Q: What does HSE06 hybrid DFT give for Ra2BaNb2O8 (C2/c)?
A: The calculated least direct gap is 5.92 eV and the calculated band gap with spin-orbit coupling is 5.83 eV.

Task: estimate the r2SCAN meta-GGA result for ZrO2-type SnO2 (Pbca).
Answer: volume 11.5 Å³ per atom
In experiments on SnO2 (P42/mnm), the volume is 11.91 Å³/atom (diffraction).

Task: estimate the r2SCAN meta-GGA result for ZnSc6N4 (zinc scandium nitride) (#139).
Answer: density 4.32 g/cm³, energy above competing phases 49 meV/atom, cohesive energy 5.72 eV/atom and states at Fermi level 0.34 per eV per atom

Task: estimate the r2SCAN meta-GGA result for HoCuAsO (P4/nmm).
Answer: contrast of the reflectance between polarisations at 555 nm 16 points

Q: What does r2SCAN+rVV10 give for NaMg2AlS4 (Pmn21) (temperature: 300, grain: 20)?
A: The lattice thermal conductivity in its best direction at 300 K by the Boltzmann equation in r2SCAN is 6.38 W/(m K), the mean lattice thermal conductivity with one isotope of each element at 300 K by the Boltzmann equation in r2SCAN is 5.75 W/(m K), the share of the heat-carrying phonons' scattering that is by four-phonon collisions at 300 K by the Boltzmann equation in r2SCAN is 11.3 %, the free path beyond which half of the heat is carried at 300 K by the Boltzmann equation in r2SCAN is 72.2 nm, the lattice thermal conductivity along a at 300 K by the Boltzmann equation in r2SCAN is 6.38 W/(m K) and the lattice thermal conductivity along b at 300 K by the Boltzmann equation in r2SCAN is 5.03 W/(m K).

Task: estimate the r2SCAN+U result for TiV5O8 (titanium vanadium oxide) (#8).
Answer: formation energy -2.51 eV per atom

Task: estimate the r2SCAN+U result for Mg30CoTiO32 (magnesium cobalt titanium oxide) (#123).
Answer: shear modulus 129 GPa and Young's modulus 307 GPa

Q: What does DD-r2SCANH with spin-orbit coupling give for SiAs4S4 (I-4)?
A: The calculated band gap is 2.16 eV.

Q: What does derived from HSE06 and from r2SCAN's bands fitted to HSE06's (with spin-orbit coupling) give for Ge2SeS (Pmc21)?
A: The calculated band gap with spin-orbit coupling is 1.36 eV.
Measurements on Ge2SeS (alloy, Pnma) find a band gap of 1.38 eV (polarised absorption and photoreflectance).

Task: estimate the DD-RSH-CAM result for α-V2O5 (#59).
Answer: calculated band gap 4.61 eV
As measured, it has a band gap of 2.17 eV (n-type, bulk oxide).

Task: estimate the r2SCAN meta-GGA result for NbS2 (niobium sulfide) (#186).
Answer: spin polarisation of the current, negative for the minority spin 0.00 %, lowest plasma frequency of any direction 1.29 eV, highest plasma frequency of any direction 5.19 eV, resistivity times mean free path 13.6 10⁻¹⁶ Ω m², resistivity times mean free path, along the best axis 9.5 10⁻¹⁶ Ω m² and resistivity times mean free path, along the worst axis 96.3 10⁻¹⁶ Ω m²

Q: What does r2SCAN meta-GGA give for the (100) face of Nb13Ge3 (niobium germanide) (#202)?
A: The surface energy is 2.33 J/m².

Q: What does HSE06 hybrid DFT give for Al2O3 (aluminum oxide) (#36)?
A: The formation energy is -3.08 eV per atom.
In the lab, Al2O3 (α, R-3c) shows a formation enthalpy of -1675.7 kJ/mol.

Task: estimate the r2SCAN+D4 result for HgNO2 (#14).
Answer: volume 16.6 Å³ per atom

Q: What does r2SCAN meta-GGA give for Na2PdH4 (I4/mmm) (carriers: electrons, per-atom: 0.1)?
A: The superconducting temperature with 0.1 electrons per atom in r2SCAN is 42.3 K, the superconducting temperature by anisotropic theory with 0.1 electrons per atom in r2SCAN is 43.6 K, the electron-phonon coupling λ with 0.1 electrons per atom in r2SCAN is 1.13 and the logarithmic mean energy of the phonons that couple with 0.1 electrons per atom in r2SCAN is 41.8 meV.

Task: estimate the r2SCAN meta-GGA result for YSiF (Cmcm) (spin-orbit: if heavy).
Answer: resistivity at 300 K of a square wire 8 nm wide in r2SCAN, with any correction for spin-orbit coupling 52.7 μΩ cm

Task: estimate the r2SCAN meta-GGA result for Zr2NbCd3 (P4/mmm).
Answer: net magnetic moment 0.00 μB per atom

Task: estimate the r2SCAN meta-GGA result for Al2HfO5 (aluminum hafnium oxide) (#63).
Answer: density 5.87 g/cm³, energy above competing phases 96 meV/atom and cohesive energy 6.87 eV/atom

Q: What does r2SCAN meta-GGA give for Rh2Si (rhodium silicide) (#225)?
A: The formation energy is -0.74 eV per atom.

Task: estimate the r2SCAN meta-GGA result for SnGeO2 (#99).
Answer: bulk modulus 40 GPa

Task: estimate the r2SCAN meta-GGA result for the (111) face of CsGeBi (#20).
Answer: surface energy 0.17 J/m²

Task: estimate the r2SCAN+rVV10 result for BaPr3Cu4 intermetallic (#156).
Answer: volume 27.4 Å³ per atom

Task: estimate the r2SCAN+rVV10 result for the (001) face of MgCuSb (magnesium copper antimonide) (#120).
Answer: surface energy 0.73 J/m²

Q: What does HSE06 hybrid DFT give for HgTe4 (mercury telluride) (#152)?
A: The calculated band gap is 1.17 eV.